Simulation summary

According to LAK, CsAgSeF$_6$ (P312) (fixed CsKSeF$_6$ cell) has a theoretical energy band gap of 4.20 eV. At the HISS level, K2Li2SeTe (P4mm) (+1.2% uniaxial strain along [110]) shows a theoretical energy band gap of 3.60 eV. At the HSEsol level, Ca2MoO5 (C2) (at 3 GPa) shows a theoretical energy band gap of 4.52 eV. At the HSE06 level, Lu2O3 (Pnma) shows a theoretical energy band gap of 4.42 eV. In the lab, Lu2O3 (Ia-3) shows a band gap of 5.5 eV. At the HSE06 level, RuB2 (Pmmn) (-0.5% biaxial strain in the (010) plane) shows a theoretical energy band gap of 0.00 eV. When unstrained RuB2 (Pmmn) is measured, the band gap is 0 eV (a metal, no gap). At the HSE06 level, Tl$_2$SiSe$_3$ (P-1) ((001) biaxial strain, ε$_∥$ = -2.4%, ε$_⊥$ = 0) shows a theoretical energy band gap of 2.23 eV. When unstrained Tl2SiSe3 (phase not stated) is measured, the band gap is 2.1 eV. At the mBEEF level, SrCaAl$_2$Si$_2$O$_8$F$_2$ (C2) shows a theoretical energy band gap of 6.27 eV. According to HSE03, KHSe (R3m) has a theoretical energy band gap of 3.47 eV. According to HSE06, La2InCd (P4/mmm) has a theoretical energy band gap of 0.00 eV. At the HSE06 level, Cs2AgAuTe2 (P-6m2) (+1% uniaxial strain along [0001], other dimensions held) shows a theoretical energy band gap of 0.28 eV. At the PBEsol level, HfPtPdCu (I-4m2) (+2.4% biaxial strain in the (001) plane) shows a theoretical energy band gap of 0.00 eV. According to LDA, tetrabromosilane (I-42m) has a theoretical energy band gap of 3.71 eV.